Computed values

Crystal; Space group; System; Theory; Remark; Result; experimental value
In₂SSe; P6̄m2; under biaxial strain of +2% in the (0001) plane, other dimensions fixed; r2SCAN+D3(BJ); -; electron effective mass 0.14 mₑ; -
RuCo2Pt5Ni2; P2/m; -; SevenNet-0 (machine-learned potential); -; bulk modulus 217 GPa; -
YBr3; R-3; -; HSE06+D3; -; "elastic stiffness constant C33 10.82 GPa; elastic stiffness constant C44 2.19 GPa; Voigt-Reuss-Hill Poisson ratio ν_VRH 0.290"; -
AsErPd; F4̄3m; -; GGA-PBEsol; -; frequency of the lowest Γ-point optical mode (negative values denote imaginary frequencies) 140.8 cm-1; -
LaTiNO2; Pmma; -; LAK; doubtful: the result may have an error that comes from the set-up or the analysis; electron effective mass 0.55 mₑ; -
C₆Nb₅Ta; Amm2; -; PET-OMat-S (machine-learned potential); -; "Hill-averaged shear modulus GH 85.12 GPa; polycrystalline Young's modulus (Hill) 230.8 GPa; Voigt-Reuss-Hill Poisson ratio ν_VRH 0.356; polycrystalline longitudinal sound velocity 6.700 km/s; shear sound speed (polycrystalline) 3.171 km/s; elastic Debye temperature θD 467.5 K"; -
Cd4HgSe2Te3; R3m; -; PET-OMAD-S (machine-learned potential); -; "elastic stiffness constant C44 11.29 GPa; Voigt-Reuss-Hill Poisson ratio ν_VRH 0.360; polycrystalline longitudinal sound velocity 3.159 km/s; shear sound speed (polycrystalline) 1.477 km/s; elastic Debye temperature θD 156.3 K"; -
AsNb; Pnma; lattice fixed to that of MoAs; GGA-PBEsol; -; calculated energy gap 0.0 eV; unstrained AsNb (I41md): band gap = 0 eV (metallic, no gap)
Ge₂O₆SnZr; P4/mmm; -; HSE; -; "density ρ 5.634 g/cc; mean NN distance 2.174 Å; lattice parameter a 4.064 Å; c 8.053 Å; average nearest-neighbor distance at the 12-coordinate Ge site 2.865 Å"; -
Hf8SiC3; R-3m; -; SevenNet-l3i5 (machine-learned potential); -; "elastic stiffness constant C44 27.79 GPa; Voigt-Reuss-Hill Poisson ratio ν_VRH 0.317; polycrystalline longitudinal sound velocity 3.682 km/s; shear sound speed (polycrystalline) 1.906 km/s; elastic Debye temperature θD 240.8 K"; -
Pb3ZrTiSnO9; Cm; -; GGA-PBEsol; -; calculated energy gap 2.5 eV; -
Br₄MoO; I4; -; r2SCAN+rVV10; -; ΔEf -1.1 eV per atom; -